We ran revTPSS on hafnium tin oxide (Hf3SnO8) in Amm2 (remark: doubtful: it includes the strain energy of another functional's geometry) and found that its formation energy from the elements is -3.0 eV per atom. When the Ti-Zn compound TiZn in R-3m is calculated with GGA-PBE, the density ρ is 5.877 g/cm³, the average nearest-neighbor distance is 2.802 Å, the unit cell dimension a is 2.802 Å, the c is 14.12 Å and the shortest distance between zinc and a neighbouring atom is 2.802 Å. When ordered Mg0.25Cd0.25Zn0.5O in Ima2 is calculated with PBEsol+D3, the directional harmonic mean hole mass ⟨1/m_h*⟩⁻¹ is 0.594 m0 and the energy difference ΔE with respect to the Pm ordered configuration is -1.232 meV atom⁻¹. When matlockite-type BiOCl (6 GPa) is calculated with GW (G0W0@PBE), the calculated lowest direct bandgap is 3.719 eV. Measurements on BiOCl (P4/nmm) at ambient pressure find a smallest direct gap of 3.5 eV (298 K, optical absorption). When PtSSe in P-1 (54% unlike-species pairs, P-1 ordering) is calculated with r2SCAN+rVV10, the average DOS within approximately ±0.4 eV of the Fermi level is 0.151 states/eV per atom. When copper chromium sulfide (CuCrS2) in R3m (ε_biax = +1% in the (0001) plane) is calculated with DFT-LDA, the highest spin moment of any atom is 2.778 μ_B. In experiments on unstrained CuCrS2 (R3m), the ordered moment is 2.37 μB (for Cr, by neutron diffraction). We ran PBE+D3(BJ) on magnesium tin oxide (MgSn5O6) in P4mm (ε_biax = -0.75% in the (001) plane) and found that its electron band mass is 0.35 m0. We ran GGA-PBEsol on ordered ZnSe0.875Te0.125 in R3m (under uniaxial strain of +0.75% in the [0001] direction) and found that its directional harmonic mean hole mass ⟨1/m_h*⟩⁻¹ is 0.263 m0, its total energy per atom referenced to zero strain is 0.334 meV atom⁻¹ and its stress along the uniaxial loading direction (positive for tension) is 0.715 GPa. When BaSnF4 in P4/nmm (+3% uniaxial strain along [110]) is calculated with revPBE+D3(BJ), the calculated lowest direct bandgap is 3.442 eV. We ran GGA-PBE on TiGe3O8 in C2/m (ε_biax = -1% in the (010) plane) and found that its calculated band gap E_g is 1.6 eV. When Ti5CN4 in I4/m (ε_biax = +1.6% in the (001) plane) is calculated with CHGNet 0.3.0 (machine-learned potential), the cell volume per atom is 10 A^3/atom. When ZrCrCSi in R3m is calculated with PET-OMat-S (machine-learned potential) (remark: without LO-TO splitting), the highest phonon wavenumber at q = 0 (without LO–TO splitting) is 596 cm⁻¹. When antifluorite Rb2S is calculated with GGA-PBE (remark: without LO-TO splitting), the highest phonon wavenumber at q = 0 (without LO–TO splitting) is 138 cm⁻¹. We ran GGA-PBE on Ta2Se5 in Pmm2 and found that its cell volume per atom is 27 A^3/atom. We ran r2SCAN meta-GGA on an isolated sheet of ordered W0.5Mo0.5SSe (uniaxial Δa/a_0 = +1.6%, with a the shortest lattice vector) and found that its total energy per atom referenced to zero strain is 2.773 meV atom⁻¹ and its uniaxial stress (tension positive) is 1.915 N/m. We ran HSE06 hybrid DFT on wurtzite InAs in P63mc (+0.5% biaxial strain in the (0001) plane) and found that its calculated band gap E_g is 0.5 eV. Experiment gives InAs (wurtzite, P63mc) a band gap of 0.48 eV (nanostructure, 10 K, polarized photocurrent spectroscopy). We ran GGA-PBEsol on scandium silver hafnium oxide (ScAgHf2O6) in I-42m and found that its density ρ is 8.280 g/cm³, its average nearest-neighbor distance is 2.129 Å, its unit cell dimension a is 5.441 Å, its c is 8.208 Å and its average of the 6 shortest interatomic distances from the Hf site is 2.057 Å. When ordered In0.5Al0.5P0.5As0.5 in P3m1 is calculated with GW (G0W0@PBE), the calculated lowest direct bandgap is 1.336 eV. When ordered HfSn0.5Ge0.5O4 in Cmmm (ε_biax = +0.75% in the (010) plane) is calculated with rev-vdW-DF2, the electron band mass is 0.33 m0. We ran MACE-MPA-0 (machine-learned potential) on ordered Sn0.25Ge0.25Si0.5O2 in P321 (0% unlike-species pairs, P321 ordering) and found that its energy difference ΔE with respect to the P3 ordered configuration is 9.410 meV atom⁻¹. When calcium cobalt zirconium oxide (CaCo2ZrO6) in P4/mmm is calculated with SevenNet-0 (machine-learned potential) (remark: without LO-TO splitting), the highest phonon wavenumber at q = 0 (without LO–TO splitting) is 691 cm⁻¹. When lanthanum iron manganese oxide (La2FeMnO6) in Fm-3m is calculated with AM05, the net magnetic moment μ is 0.6 μB/atom. When HfSi3C2Ge2 in P3m1 (12 GPa) is calculated with GGA-PBE (remark: doubtful), the c is 13.48 Å. We ran GGA-PBE on Ga4P3As in P-4m2 and found that its electron band mass is 0.08 m0. We ran vdW-DF on Ti2CSi in Pmmn and found that its average DOS within approximately ±0.2 eV of the Fermi level is 0.390 states/eV per atom. We ran PET-OMat-S (machine-learned potential) on Sb2RuFeO6 in Pmm2 (remark: doubtful: it relaxed to a cell whose proportions differ from the given one's by over 8%; without LO-TO splitting) and found that its highest phonon wavenumber at q = 0 (without LO–TO splitting) is 723 cm⁻¹. When the Y-Al compound YAl2 in Fd-3m (ε_biax = +1% in the (001) plane) is calculated with GGA-PBEsol, the cell volume per atom is 20 A^3/atom. We ran PET-OMAD-S (machine-learned potential) on half-Heusler TiPtGe (under uniaxial strain of +0.8% in the [001] direction) and found that its lowest ω_opt(Γ) (< 0 if imaginary) is 197.3 cm⁻¹. When ordered Hf0.25Zr0.25Ti0.5O2 in Cm (+3.38% shear, axes [010] and [100]) is calculated with GGA-PBEsol (remark: doubtful), the directional harmonic mean hole mass ⟨1/m_h*⟩⁻¹ is 4.417 m0. When Sc2BiAlO6 in R3 is calculated with GGA-PBE, the cell volume per atom is 12 A^3/atom. When iron titanium oxide (Fe2TiO5) in Cmc21 (under uniaxial strain of -3% in the [100] direction) is calculated with GGA-PBE, the cell volume per atom is 12 A^3/atom. In the lab, unstrained Fe2TiO5 (C2/c) shows a volume of 10.43 Å³/atom (diffraction). We ran GGA-PBEsol on AgTiCo6C2 in P4/mmm and found that its density ρ is 8.469 g/cm³, its average nearest-neighbor distance is 2.015 Å, its unit cell dimension a is 3.723 Å, its c is 7.546 Å and its average of the 12 shortest interatomic distances from the Ag site is 2.715 Å.